{"compound": "K2ZrCl4Br2", "space_group": "I4/m", "method": "TM", "volume [Å³ per atom]": 28.4}
{"compound": "Y3PdAg2", "space_group": "P4/mmm", "method": "DFT (PBEsol)", "bulk modulus [GPa]": 83}
{"compound": "Cu4ZnCdSn2S8", "space_group": "C2", "system": "+1% (001) biaxial strain", "method": "HSE06 hybrid DFT", "lattice constant a [Å]": 7.849, "lattice constant b [Å]": 11.15, "lattice constant c [Å]": 7.725, "density [g/cm³]": 4.548, "mean distance to the nearest neighbour [Å]": 2.367, "shortest distance from Sn to its first shell of neighbours [Å]": 2.414}
{"compound": "Ga4Al3PAs6", "space_group": "R3m", "method": "DFT (PBEsol)", "computed band gap [eV]": 0.87}
{"compound": "Sr2Ca2Sb2S", "space_group": "I4/mmm", "method": "RS-DDH", "computed smallest direct gap [eV]": 1.669}
{"compound": "C10H12N2", "space_group": "Cc", "system": "at 2 GPa", "method": "HSE06+D3(BJ)", "computed smallest direct gap [eV]": 3.906}
{"compound": "NbRu2Al", "space_group": "Fm-3m", "method": "DFT (PBEsol)", "volume [Å³ per atom]": 14.4, "measured": "volume = 14.43 Å³/atom (diffraction)"}
{"compound": "C5H4F2OS2", "space_group": "C2/c", "system": "+0.5% (100) biaxial strain", "method": "r2SCAN+D3(BJ)", "computed smallest direct gap [eV]": 3.574}